First-principles data

Crystal; Space group; Theory; Remark; Enthalpy of formation [eV/atom]; measured
NiCu; I41/amd; hybrid DFT (HSE06); doubtful: it includes the strain energy of another functional's geometry; 0.16; -
CsPSSe2; Immm; TM; -; -0.66; -
ThOHBr; R-3m; DFT (LDA); -; -2.55; -
calcium disulfide (CaS2); I4/mcm; DFT (LDA); -; -1.70; -
MgCdZn2S4; I-42m; WC; doubtful: it includes the strain energy of another functional's geometry; -0.91; -
AgIrCu; P4/nmm; DFT-PBEsol; -; 0.26; -
In4Al2NSb2As3; Pm; DFT (LDA); doubtful: it includes the strain energy of another functional's geometry; -0.14; -
Zr3CuAu2Ga3Sn3; P-1; MACE-MPA-0 (machine-learned potential); -; -0.41; -
Ba4P2IBr; P2/m; hybrid DFT (HSE06); -; -1.72; -
La2Ir2GeSi; P4mm; DFT (r2SCAN); -; -0.94; -
MgLi2SnSSe3; Cm; BEEF-vdW; -; -1.02; -
Rb2ZnBr4; I4/mmm; DFT (LDA); -; -1.61; -
Ir2ZnGa; P4/mmm; hybrid DFT (HSE06); -; -0.50; -
Sc3InY2N6; P3m1; PET-OMAD-S (machine-learned potential); -; -1.61; -
zirconium trialuminide (Al3Zr); P4/mmm; PET-OMat-S (machine-learned potential); -; -0.18; Al3Zr (I4/mmm): formation enthalpy = -206 kJ/mol (at 298 K, by solution calorimetry)
Sr2Bi2S5; C2/m; WC; doubtful: it includes the strain energy of another functional's geometry; -1.12; -